Computed values

PBEsol predicts that rock-salt CaO [Fm-3m] has a static dielectric constant of 15.4. Measurements on it find a static permittivity of 12 (NaCl type).

vdW-DF3-opt1 predicts that Ti2Se [P4/nmm] has a volume of 17.4 Å³ per atom. Measurements on Ti2Se (Pnnm) find a volume of 16.46 Å³/atom (diffraction).

r2SCAN+SOC gives CrFeF6 [No. 148] (remark: not the ground state; doubtful: it includes the strain energy of another functional's geometry) an energy of mixing from CrF3 and FeF3 in the R-3c structure of -8.602 meV/atom.

HISS predicts that NbVW [No. 164] (remark: doubtful: it relaxed to a cell whose proportions differ from the given one's by over 8%) has a lowest optical phonon at the zone centre (negative if imaginary) of 128.6 cm⁻¹.

r2SCAN predicts that CsK2Br3 [No. 71] (remark: without LO-TO splitting) has a highest zone-center phonon of 120 cm⁻¹.

SevenNet-0 (machine-learned potential) predicts that Pb5SeTe4 [No. 166] has a formation energy of -0.46 eV per atom.

HSE06 predicts that GaAlB2Sb4 [Pmm2] has a volume of 23.2 Å³ per atom.

LDA gives TaRu2 [No. 187] a formation energy of 0.05 eV per atom.

PET-OMat-S (machine-learned potential) predicts that Cd3Ag [No. 65] has a formation energy of -0.02 eV per atom. Experiment gives Cd3Ag (P63/mmc) a formation enthalpy of -20.6 kJ/mol (298 K).

PET-OMAD-S (machine-learned potential) gives Sc2TeSe [No. 187] (+4.5% strain applied along the [0001] axis) a volume of 22.2 Å³ per atom.

r2SCAN gives Na2Hf2O5 [No. 12] an electron effective mass of 0.53 electron masses.

PBEsol gives chalcopyrite CuGaSe2 [I-42d] a volume of 21.5 Å³ per atom. In experiments on it, the volume is 21.76 Å³/atom (293 K, diffraction).

PBEsol predicts that Ti4TaCo3 [No. 123] (+0.8% strain applied along the [110] axis) has a lowest optical phonon at the zone centre (negative if imaginary) of 66.45 cm⁻¹.

HSE12s gives W2IrRh [No. 65] a density of states within about 0.2 eV of the Fermi level of 0.339 states/eV per atom and a mean Fermi velocity of 9.007 10⁵ m/s.

PBEsol predicts that SnHfSi2O8 [No. 65] has a volume of 10.0 Å³ per atom.

mBEEF predicts that La2CuGa [Pmm2] has a formation energy of -0.39 eV per atom.

LDA gives K2AlInO4 [No. 10] a calculated smallest direct gap of 2.964 eV.

PBEsol gives Mg4Zn4S7Se [No. 156] a hole mass (harmonic mean over directions) of 0.636 m_e, a shear modulus (Hill average) of 22.38 GPa, a Young's modulus (Hill average) of 60.20 GPa, an elastic constant C11 of 98.39 GPa and an elastic constant C12 of 50.58 GPa.

r2SCAN predicts that AgHBrI [No. 6] has a mean distance from the Ag site to its 10 nearest neighbours of 3.464 Å.

HSE06 gives Sr4Au6GaSi [No. 42] a density of states within about 0.4 eV of the Fermi level of 0.361 states/eV per atom and a highest zone-centre vibration of the computed cell of 306.2 cm⁻¹.

PET-MAD-S 1.6 (machine-learned potential) gives Sr2Ga2Al2Te5S3 [P1] a formation energy of -1.15 eV per atom.

MACE-MPA-0 (machine-learned potential) gives BaCuO2 [No. 63] a volume of 16.8 Å³ per atom.

r2SCAN+D3(BJ) predicts that In2TeS4 [C2/m] (-2.25% biaxial strain in the (001) plane) has a volume of 25.4 Å³ per atom.

rVV10 gives TiSn2Te6 [No. 162] (remark: doubtful: it relaxed to a cell whose proportions differ from the given one's by over 8%) a bulk modulus of 38 GPa.